Relaxed structures from a DFT study of N on O's site in Nb2O5 (C2/c)

They can include metastable forms and reference structures, such as a clean host or a free molecule. Learned potentials proposed many of the starting structures, and made any amorphous part.

A periodic cell (NNb20O49, charge +2, net moment 1 μB), relaxed in DD-RSH-CAM with forces of up to 0.15 eV/Å left:
70
Lattice="6.3972 -7.3394 0.0298 -7.8231 -2.4465 5.3619 -4.9713 -7.3394 -5.4214" pbc="T T T"
Nb -0.759 -13.495 -4.116
Nb -3.597 -11.085 -4.054
O -5.34 -6.777 -4.135
Nb -3.582 -6.169 -4.04
O -1.741 -15.013 -3.383
O -1.67 -10.097 -3.373
O -4.197 -9.583 -2.801
O -0.723 -12.474 -2.683
O 2.145 -12.038 -2.743
O -7.175 -10.046 -2.654
O -0.755 -7.567 -2.615
O 3.146 -9.488 -2.056
O -3.241 -7.052 -2.05
O -3.171 -11.912 -2.027
Nb -1.386 -10.835 -1.608
O 0.354 -10.226 -1.49
Nb -4.261 -8.556 -1.362
Nb -7.844 -8.51 -1.44
O -6.034 -7.934 -1.435
Nb -1.486 -6.124 -1.35
Nb -4.195 -13.412 -1.332
O -6.007 -12.799 -1.346
Nb 2.149 -10.945 -1.348
Nb 2.105 -6.154 -1.288
O 0.309 -5.516 -1.313
O -2.368 -14.297 -0.667
O -8.826 -11.89 -0.701
O -2.39 -9.537 -0.664
O 3.931 -7.041 -0.676
O -2.632 -4.662 -0.648
O -4.869 -14.877 -0.057
O -0.574 -12.056 -0.061
O -4.894 -10.013 -0.115
O 1.446 -7.621 -0.074
O -7.873 -14.43 0.02
N -5.692 -4.941 -0.01
O 1.476 -2.701 -0.044
O -1.519 -2.256 0.041
O -7.846 -9.49 0.057
O -1.493 -7.128 0.101
O -3.759 -12.477 0.62
O -3.993 -7.606 0.628
O -10.336 -10.091 0.65
O 2.428 -5.237 0.68
O -4.005 -2.802 0.65
Nb -8.493 -10.95 1.246
O -6.71 -11.61 1.278
Nb -4.911 -11.017 1.345
Nb -2.136 -8.588 1.345
Nb -8.58 -6.234 1.335
O -0.4 -4.338 1.314
Nb -2.215 -3.702 1.31
O -0.362 -9.202 1.41
Nb 1.441 -8.604 1.412
O -6.755 -6.845 1.39
Nb -4.989 -6.269 1.528
O -3.158 -10.086 2.022
O -9.546 -7.642 2.044
O -3.228 -5.219 1.993
O -5.646 -9.549 2.578
O 0.781 -7.085 2.64
O -8.548 -5.107 2.704
O -5.673 -4.652 2.653
O -2.211 -7.552 2.775
O -4.741 -7.016 3.357
O -4.653 -2.112 3.371
Nb -2.843 -10.983 4.009
Nb -2.823 -6.048 4.028
Nb -5.658 -3.635 4.083
O -7.472 -3.027 4.067

A periodic cell (NNb20O49, charge +1), relaxed in DD-RSH-CAM with forces of up to 0.17 eV/Å left:
70
Lattice="6.3972 -7.3394 0.0298 -7.8231 -2.4465 5.3619 -4.9713 -7.3394 -5.4214" pbc="T T T"
Nb -0.771 -13.507 -4.116
O -5.34 -6.782 -4.13
Nb -3.576 -11.067 -4.026
Nb -3.584 -6.174 -4.027
O -1.741 -15.009 -3.379
O -1.659 -10.113 -3.355
O -4.178 -9.582 -2.779
O -0.713 -12.482 -2.69
O 2.16 -12.031 -2.748
O -7.176 -10.042 -2.652
O -0.746 -7.578 -2.606
O -3.238 -7.043 -2.055
O -3.167 -11.924 -2.008
O 3.137 -9.495 -2.049
Nb -1.385 -10.896 -1.537
O 0.376 -10.255 -1.476
O -6.031 -12.819 -1.364
Nb -7.866 -8.524 -1.421
O -6.045 -7.951 -1.428
Nb -1.458 -6.12 -1.36
Nb -4.228 -13.414 -1.316
Nb 2.158 -10.947 -1.338
Nb -4.268 -8.532 -1.338
Nb 2.144 -6.088 -1.335
O 0.321 -5.496 -1.324
O -8.833 -11.895 -0.696
O -2.387 -9.556 -0.663
O 3.939 -7.036 -0.687
O -2.376 -14.308 -0.646
O -2.62 -4.66 -0.643
O -4.874 -14.886 -0.056
O -0.624 -12.044 -0.074
O -4.902 -10.024 -0.118
O 1.459 -7.591 -0.072
O -7.874 -14.433 0.019
N -5.724 -5.055 0.001
O 1.479 -2.694 -0.028
O -1.512 -2.247 0.04
O -7.856 -9.507 0.06
O -1.462 -7.117 0.09
O -3.789 -12.482 0.624
O -3.936 -7.632 0.582
O -3.998 -2.787 0.644
O -10.336 -10.096 0.663
O 2.435 -5.227 0.687
O -6.72 -11.62 1.282
Nb -8.511 -10.993 1.273
Nb -4.921 -11.02 1.345
Nb -2.177 -8.571 1.323
Nb -8.559 -6.252 1.338
O -0.385 -4.323 1.33
Nb -2.196 -3.685 1.306
O -0.375 -9.175 1.383
Nb 1.423 -8.585 1.385
O -6.781 -6.82 1.44
Nb -4.982 -6.115 1.361
O -3.164 -10.092 2.023
O -9.541 -7.658 2.045
O -3.218 -5.201 1.976
O -5.644 -9.55 2.57
O 0.783 -7.085 2.653
O -8.567 -5.098 2.709
O -5.672 -4.643 2.657
O -2.204 -7.554 2.766
O -4.709 -7.021 3.359
O -4.657 -2.113 3.377
Nb -2.835 -10.981 3.994
Nb -2.873 -6.074 4.011
O -1.073 -10.361 4.099
Nb -5.654 -3.635 4.086

A periodic cell (NNb20O49, net moment 1 μB), relaxed in DD-RSH-CAM with forces of up to 0.12 eV/Å left:
70
Lattice="6.3972 -7.3394 0.0298 -7.8231 -2.4465 5.3619 -4.9713 -7.3394 -5.4214" pbc="T T T"
Nb -0.729 -13.484 -4.068
O -5.323 -6.75 -4.077
Nb -3.525 -6.146 -4.056
Nb -3.533 -11.038 -4.048
O -1.728 -14.999 -3.387
O -1.726 -10.106 -3.393
O 2.2 -11.95 -2.851
O -4.205 -9.54 -2.805
O -0.755 -12.485 -2.609
O -7.161 -10.045 -2.646
O -0.763 -7.59 -2.611
O -3.231 -11.911 -2.029
O 3.197 -9.427 -2.018
O -3.241 -7.016 -2.042
Nb -4.223 -13.438 -1.353
O -6.024 -12.83 -1.359
Nb -1.456 -10.989 -1.375
Nb 2.161 -10.968 -1.373
Nb -7.84 -8.544 -1.407
Nb -4.23 -8.529 -1.352
O -6.039 -7.952 -1.383
Nb -1.44 -6.1 -1.381
O 0.362 -10.399 -1.345
Nb 2.16 -6.101 -1.301
O 0.357 -5.488 -1.348
O -2.437 -14.358 -0.697
O -8.824 -11.915 -0.714
O -2.435 -9.465 -0.697
O 3.959 -7.018 -0.652
O -2.481 -4.591 -0.701
N -4.879 -5.169 -0.167
O -4.908 -14.948 -0.135
O -4.913 -10.033 -0.117
O 1.473 -7.599 -0.092
O 1.48 -2.708 -0.088
O -7.862 -14.425 0.072
O -1.465 -11.977 0.09
O -7.867 -9.534 0.058
O -1.464 -7.09 0.082
O -1.461 -2.203 0.081
O -10.344 -10.116 0.632
O -3.945 -12.551 0.665
O -3.93 -7.675 0.678
O 2.44 -5.219 0.703
O -3.936 -2.747 0.657
O -6.743 -11.627 1.332
Nb -8.556 -11.045 1.289
Nb -4.94 -11.025 1.347
O -0.341 -9.198 1.348
Nb -2.14 -8.595 1.329
O -6.758 -6.744 1.307
Nb -8.575 -6.142 1.292
O -0.365 -4.294 1.34
Nb -2.183 -3.715 1.322
Nb 1.46 -8.596 1.375
Nb -4.963 -6.209 1.402
O -3.142 -10.1 1.995
O -9.548 -7.662 1.97
O -3.141 -5.231 2.025
O -5.627 -9.521 2.58
O 0.764 -7.085 2.603
O -5.634 -4.666 2.592
O -2.17 -7.592 2.79
O -8.571 -5.149 2.752
O -4.653 -7.035 3.394
O -4.662 -2.131 3.356
Nb -2.87 -10.984 4.025
O -1.054 -10.385 4.039
Nb -2.851 -6.089 4.03
Nb -5.659 -3.644 4.04

A periodic cell (NNb20O49, charge -1), relaxed in DD-RSH-CAM with forces of up to 0.39 eV/Å left:
70
Lattice="6.3972 -7.3394 0.0298 -7.8231 -2.4465 5.3619 -4.9713 -7.3394 -5.4214" pbc="T T T"
Nb -0.732 -13.489 -4.071
O -5.324 -6.743 -4.07
Nb -3.533 -11.032 -4.038
Nb -3.523 -6.135 -4.045
O -1.728 -14.995 -3.384
O -1.733 -10.107 -3.395
O 2.197 -11.97 -2.828
O -4.199 -9.541 -2.793
O -0.758 -12.479 -2.613
O -7.166 -10.039 -2.647
O -0.749 -7.588 -2.62
O -3.242 -11.914 -2.033
O 3.202 -9.436 -2.01
O -3.228 -7.02 -2.036
O -6.038 -12.84 -1.37
Nb -1.451 -10.977 -1.38
O 0.332 -10.331 -1.388
Nb -7.845 -8.541 -1.41
O -6.043 -7.953 -1.388
Nb -1.437 -6.076 -1.377
Nb -4.239 -13.425 -1.347
Nb 2.105 -11.033 -1.311
Nb -4.234 -8.523 -1.331
Nb 2.172 -6.081 -1.318
O 0.367 -5.487 -1.346
O -2.445 -14.358 -0.703
O -8.833 -11.911 -0.72
O -2.434 -9.464 -0.707
O -2.387 -4.55 -0.706
O 3.961 -7.017 -0.647
N -4.91 -5.14 -0.172
O -4.915 -14.952 -0.136
O -4.911 -10.047 -0.109
O 1.479 -7.585 -0.083
O 1.475 -2.701 -0.081
O -7.858 -14.418 0.078
O -1.48 -11.971 0.082
O -7.874 -9.533 0.054
O -1.46 -7.077 0.082
O -1.451 -2.181 0.108
O -10.347 -10.113 0.637
O -3.915 -7.704 0.639
O -3.959 -12.562 0.656
O 2.444 -5.214 0.714
O -3.938 -2.741 0.66
O -6.751 -11.631 1.312
Nb -8.558 -11.04 1.289
O -0.354 -9.185 1.332
Nb -2.175 -8.585 1.319
O -6.785 -6.762 1.304
Nb -8.535 -6.156 1.286
Nb -4.941 -6.112 1.29
Nb -2.172 -3.707 1.313
Nb -4.945 -11.047 1.358
Nb 1.439 -8.59 1.372
O -0.36 -4.292 1.355
O -3.145 -10.104 1.99
O -9.551 -7.672 1.966
O -3.132 -5.215 2.015
O -5.624 -9.53 2.581
O 0.763 -7.085 2.609
O -5.634 -4.642 2.591
O -8.563 -5.148 2.749
O -2.179 -7.591 2.784
O -4.644 -7.036 3.426
O -4.669 -2.12 3.358
Nb -2.899 -11.011 4.014
O -1.071 -10.392 4.031
Nb -2.884 -6.094 4.025
Nb -5.682 -3.639 4.037

A periodic cell (NNb20O49, charge +3, net moment 2 μB), relaxed in DD-RSH-CAM with forces of up to 0.27 eV/Å left:
70
Lattice="6.3972 -7.3394 0.0298 -7.8231 -2.4465 5.3619 -4.9713 -7.3394 -5.4214" pbc="T T T"
O 1.061 -14.105 -4.101
Nb -0.75 -13.478 -4.109
Nb -3.624 -11.098 -4.077
Nb -3.579 -6.151 -4.051
O -1.739 -15.015 -3.386
O -1.66 -10.067 -3.406
O -4.188 -9.572 -2.829
O -0.723 -12.469 -2.66
O 2.167 -12.004 -2.749
O -7.176 -10.042 -2.672
O -0.743 -7.561 -2.615
O -3.159 -11.89 -2.054
O 3.178 -9.462 -2.1
O -3.23 -7.037 -2.058
Nb -1.4 -10.769 -1.7
Nb -7.801 -8.476 -1.483
Nb 2.239 -10.861 -1.395
O 0.373 -10.306 -1.429
Nb -4.234 -8.545 -1.389
O -6.02 -7.906 -1.449
Nb -1.481 -6.124 -1.354
Nb -4.145 -13.416 -1.346
O -5.962 -12.774 -1.325
O 0.315 -5.528 -1.294
Nb 2.069 -6.269 -1.222
O -2.366 -14.301 -0.684
O -8.805 -11.884 -0.707
O -2.391 -9.5 -0.694
O 3.943 -7.046 -0.661
O -2.635 -4.642 -0.662
O -4.892 -9.995 -0.153
O -4.863 -14.869 -0.07
O 1.437 -7.693 -0.081
O 1.479 -2.712 -0.065
O -7.854 -14.417 0.039
O -0.825 -12.09 0.021
O -7.819 -9.463 0.038
N -6.009 -5.008 0.022
O -1.541 -2.256 0.027
O -1.497 -7.115 0.107
O -3.753 -12.472 0.618
O -10.322 -10.077 0.632
O -4.041 -2.859 0.634
O -4.003 -7.606 0.655
O 2.424 -5.25 0.679
Nb -8.458 -10.876 1.201
O -6.694 -11.598 1.275
Nb -4.9 -10.99 1.302
Nb -2.153 -8.566 1.347
Nb -8.596 -6.221 1.348
O -0.417 -4.349 1.295
Nb -2.235 -3.723 1.307
O -0.37 -9.214 1.412
O -6.76 -6.865 1.438
Nb 1.415 -8.662 1.456
Nb -4.994 -6.371 1.706
O -3.15 -10.075 2.019
O -9.551 -7.638 2.044
O -3.231 -5.237 2.021
O -5.637 -9.559 2.582
O 0.786 -7.089 2.625
O -5.659 -4.665 2.642
O -8.545 -5.108 2.724
O -2.198 -7.543 2.79
O -4.649 -2.123 3.347
O -4.723 -7.068 3.389
Nb -2.795 -10.959 4.021
Nb -2.75 -6.03 4.052
Nb -5.629 -3.651 4.092
O -7.437 -3.013 4.082

A periodic cell (NNb20O49, charge +5), relaxed in r2SCAN with forces of up to 0.25 eV/Å left:
70
Lattice="6.3972 -7.3394 0.0298 -7.8231 -2.4465 5.3619 -4.9713 -7.3394 -5.4214" pbc="T T T"
Nb -0.645 -13.536 -4.077
Nb -3.562 -10.98 -4.106
O -5.292 -6.916 -4.033
Nb -3.585 -5.954 -4.032
O -1.724 -15.026 -3.407
O -1.76 -10.116 -3.424
O -4.334 -9.491 -3.008
O 2.077 -11.925 -2.8
O -7.033 -9.959 -2.575
O -0.695 -12.513 -2.548
O -0.713 -7.585 -2.527
O -3.261 -11.867 -2.078
O 3.147 -9.333 -2.053
O -3.209 -6.962 -2.092
Nb -4.26 -13.415 -1.477
Nb -4.1 -8.514 -1.485
O -6.094 -12.682 -1.403
Nb -1.401 -11.034 -1.414
Nb -7.77 -8.476 -1.398
Nb -1.428 -6.049 -1.364
Nb 2.24 -10.806 -1.314
O 0.349 -5.312 -1.35
O 0.395 -10.357 -1.239
Nb 2.093 -6.036 -1.11
O -5.943 -7.789 -1.046
O -2.494 -14.325 -0.779
O -2.478 -9.44 -0.759
O -8.862 -11.885 -0.714
O 3.968 -6.973 -0.674
O -2.586 -4.581 -0.647
O -5.012 -14.917 -0.252
O 1.419 -7.731 -0.286
O 1.419 -2.766 -0.295
O -5.041 -9.807 0.03
O -7.866 -14.424 0.074
O -1.334 -7.088 0.127
O -1.39 -2.107 0.107
O -1.474 -11.938 0.159
O -7.802 -9.467 0.162
O -3.789 -7.599 0.538
O -3.996 -12.577 0.589
O -10.347 -10.095 0.627
O -3.933 -2.805 0.63
O 2.43 -5.264 0.676
Nb -5.481 -8.054 1.206
Nb -2.009 -3.504 1.241
O -6.744 -11.835 1.334
Nb -8.497 -11.051 1.331
O -0.312 -9.392 1.336
Nb -2.043 -8.593 1.271
Nb 1.431 -8.58 1.344
O -6.888 -6.853 1.28
Nb -8.607 -6.076 1.286
O -0.358 -4.458 1.3
Nb -4.976 -11.153 1.352
N -4.648 -4.934 1.511
O -3.189 -10.073 2.003
O -9.6 -7.651 1.968
O -3.396 -5.023 2.045
O -5.51 -4.63 2.308
O 0.666 -7.06 2.414
O -5.831 -9.501 2.46
O -2.149 -7.54 2.772
O -8.58 -5.109 2.833
O -4.794 -7.262 3.05
O -4.62 -2.135 3.316
Nb -2.741 -10.819 3.932
O -0.967 -10.199 3.964
Nb -2.842 -6.101 3.975
Nb -5.567 -3.486 4.291

A periodic cell (NNb20O49, charge +7), relaxed in r2SCAN with forces of up to 1.35 eV/Å left:
70
Lattice="6.3972 -7.3394 0.0298 -7.8231 -2.4465 5.3619 -4.9713 -7.3394 -5.4214" pbc="T T T"
Nb -3.412 -6.376 -4.098
Nb -3.738 -11.084 -3.978
Nb -0.649 -13.604 -3.939
O -5.251 -6.898 -3.913
O -1.773 -10.213 -3.421
O -1.793 -15.056 -3.299
O -4.328 -9.528 -2.958
O 2.372 -11.822 -2.663
O -7.238 -10.079 -2.567
O -0.725 -12.573 -2.44
O -0.467 -7.952 -2.327
O -3.157 -7.038 -2.076
O -3.336 -11.914 -2.046
O 3.131 -9.908 -1.956
N -3.328 -3.914 -1.906
Nb -1.248 -6.404 -1.576
O 0.413 -5.379 -1.506
Nb -4.288 -8.514 -1.401
O -6.053 -7.799 -1.363
Nb -4.277 -13.519 -1.253
Nb -1.608 -11.144 -1.344
O 0.168 -10.37 -1.319
Nb 1.347 -8.995 -1.322
O -6.018 -12.663 -1.214
Nb -7.787 -8.586 -1.234
Nb 2.156 -6.004 -1.041
O -2.606 -4.452 -1.028
O -8.785 -11.983 -0.736
O -2.533 -9.46 -0.662
O -2.47 -14.386 -0.631
O 3.963 -6.992 -0.582
O -5.064 -10.074 -0.269
O 1.4 -2.885 -0.221
O -5.004 -14.998 -0.125
O 1.164 -7.555 -0.064
O -1.47 -2.107 0.111
O -1.516 -6.979 0.16
O -7.771 -14.455 0.266
O -1.468 -11.978 0.261
O -7.782 -9.618 0.272
O 2.219 -9.799 0.418
O -4.045 -7.681 0.581
O -3.93 -12.602 0.713
O -10.269 -10.306 0.654
O 2.422 -5.308 0.749
Nb -8.466 -11.345 1.187
Nb -4.861 -11.01 1.236
Nb -2.122 -8.563 1.196
O -6.688 -6.828 1.187
Nb -2.237 -3.522 1.229
O -0.533 -4.425 1.268
O -0.409 -9.302 1.391
Nb -8.479 -6.174 1.36
O -3.365 -5.098 1.542
O -6.669 -11.849 1.625
Nb -4.899 -6.298 1.587
Nb 1.389 -8.648 1.79
O -3.22 -10.145 2.046
O -9.514 -7.817 1.979
O -5.755 -4.584 2.39
O 0.586 -7.004 2.525
O -2.224 -7.587 2.812
O -5.641 -9.954 2.936
O -8.556 -5.137 2.876
O -4.677 -6.99 3.36
O -4.702 -2.156 3.471
Nb -2.659 -10.831 4
Nb -2.686 -6.245 4.125
Nb -5.678 -3.892 4.064
O -0.945 -10.17 4.188

A periodic cell (NNb20O49, charge +5), relaxed in r2SCAN with forces of up to 0.69 eV/Å left:
70
Lattice="6.3972 -7.3394 0.0298 -7.8231 -2.4465 5.3619 -4.9713 -7.3394 -5.4214" pbc="T T T"
Nb -0.648 -13.528 -4.082
Nb -3.569 -10.978 -4.104
O -5.295 -6.914 -4.04
Nb -3.59 -5.95 -4.031
O -1.731 -15.018 -3.412
O -1.761 -10.108 -3.422
O -4.338 -9.498 -3.005
O 2.062 -11.927 -2.796
O -0.691 -12.506 -2.552
O -7.042 -9.959 -2.578
O -0.713 -7.576 -2.524
O -3.251 -11.868 -2.085
O 3.158 -9.346 -2.062
O -3.21 -6.964 -2.095
Nb -4.214 -13.431 -1.476
Nb -4.092 -8.514 -1.481
O -6.048 -12.65 -1.355
Nb -1.394 -11.032 -1.408
Nb -7.753 -8.486 -1.406
Nb -1.425 -6.042 -1.371
Nb 2.238 -10.805 -1.316
O 0.349 -5.312 -1.342
O 0.395 -10.345 -1.238
O -5.94 -7.794 -1.065
Nb 2.092 -6.047 -1.11
O -2.497 -14.328 -0.787
O -2.473 -9.443 -0.756
O -8.859 -11.872 -0.709
O 3.968 -6.964 -0.678
O -2.592 -4.58 -0.64
O -5.017 -14.918 -0.253
O 1.418 -7.74 -0.292
O 1.421 -2.761 -0.294
O -5.042 -9.819 0.027
O -7.861 -14.415 0.076
O -1.341 -7.08 0.129
O -1.401 -2.1 0.1
O -1.458 -11.946 0.161
O -7.792 -9.47 0.157
O -3.798 -7.612 0.526
O -3.985 -12.578 0.6
O -10.344 -10.089 0.627
O -3.947 -2.817 0.634
O 2.43 -5.261 0.665
Nb -5.491 -8.074 1.215
Nb -2.011 -3.493 1.222
O -6.758 -11.853 1.326
Nb -4.997 -11.163 1.347
Nb -8.506 -11.049 1.334
O -0.326 -9.38 1.337
Nb -2.055 -8.567 1.276
Nb 1.423 -8.586 1.343
O -6.923 -6.905 1.253
Nb -8.606 -6.063 1.3
O -0.364 -4.458 1.298
N -4.637 -4.965 1.534
O -3.191 -10.066 2.007
O -9.612 -7.639 1.983
O -3.382 -5.025 2.074
O -5.504 -4.65 2.31
O 0.655 -7.053 2.402
O -5.843 -9.534 2.459
O -2.166 -7.512 2.783
O -8.544 -5.105 2.851
O -4.834 -7.295 3.003
O -4.63 -2.137 3.308
Nb -2.736 -10.805 3.915
O -0.967 -10.187 3.97
Nb -2.779 -6.059 3.998
Nb -5.564 -3.483 4.294

A periodic cell (NNb20O49, charge +6, atomic moments summing to 0.8 μB), relaxed in r2SCAN with forces of up to 0.28 eV/Å left:
70
Lattice="6.3972 -7.3394 0.0298 -7.8231 -2.4465 5.3619 -4.9713 -7.3394 -5.4214" pbc="T T T"
Nb -3.622 -11.037 -4.096
Nb -0.636 -13.524 -4.03
O -5.228 -6.75 -3.956
O -1.767 -10.203 -3.512
O -1.749 -15.015 -3.343
O -4.236 -9.429 -2.981
O -7.133 -10.036 -2.56
O -0.891 -7.706 -2.613
O -0.719 -12.501 -2.528
O -3.275 -11.832 -2.061
O 3.333 -9.608 -2.131
O -3.463 -6.598 -1.873
O 0.265 -10.19 -1.523
Nb -1.174 -6.219 -1.513
Nb -1.474 -11.023 -1.412
O -6.033 -7.764 -1.361
O 0.468 -5.334 -1.425
Nb -4.264 -13.309 -1.277
O -6.032 -12.594 -1.304
Nb -4.336 -8.661 -1.32
Nb -7.782 -8.503 -1.322
Nb 2.268 -6.039 -1.179
N -3.781 -5.381 -1.22
Nb 1.787 -9.247 -1.108
O -8.842 -11.911 -0.783
O -2.65 -4.813 -0.785
O -2.496 -14.331 -0.691
O -2.481 -9.407 -0.748
O 3.954 -7.068 -0.635
O -4.815 -5.333 -0.486
O 1.399 -2.827 -0.301
O -5.038 -14.915 -0.227
O -5.056 -10.075 -0.239
O 1.319 -7.655 -0.079
O -7.874 -14.443 0.072
O -1.387 -7.086 0.093
O -1.445 -2.237 0.071
O -1.415 -11.959 0.151
O -7.81 -9.55 0.174
O -10.348 -10.211 0.526
O 2.37 -9.959 0.588
O -3.953 -7.677 0.61
O -3.924 -12.559 0.657
O 2.403 -5.313 0.685
Nb -8.481 -11.234 1.147
Nb -11.21 -8.689 1.14
Nb -2.087 -8.589 1.235
O -6.726 -6.917 1.227
Nb -4.903 -11.038 1.349
O -0.336 -9.335 1.349
Nb -8.498 -6.148 1.277
O -0.444 -4.379 1.306
Nb -2.223 -3.63 1.328
O -6.706 -11.836 1.364
Nb -4.958 -6.25 1.417
Nb 1.338 -8.462 1.786
O -3.209 -5.22 1.945
O -3.211 -10.086 1.979
O -9.655 -7.663 1.983
O -5.702 -4.581 2.298
O 0.572 -6.902 2.508
O -2.12 -7.58 2.793
O -8.403 -5.148 2.79
O -5.804 -9.936 2.895
O -4.673 -7.042 3.241
O -4.667 -2.113 3.395
Nb -2.717 -10.984 3.971
Nb -2.739 -6.13 3.962
Nb -5.692 -3.805 3.956
O -0.99 -10.208 4.069
